Simulation summary

DFT-r2SCAN gives CaNi₂P₂ (space group I4/mmm) a volume per atom of 14.1 Å³ per atom. DFT (LDA) predicts that Ti₃CdC (space group Pm3̄m) has a volume per atom of 14.4 Å³ per atom. DFT-PBE predicts that AuCu3-type YIn3 (space group Pm-3m) has a volume per atom of 25.0 Å³ per atom. Measurements on it find a volume of 24.33 Å³/atom (diffraction). DFT-r2SCAN predicts that Zr₂CN (space group R3̄m) has a volume per atom of 12.6 Å³ per atom.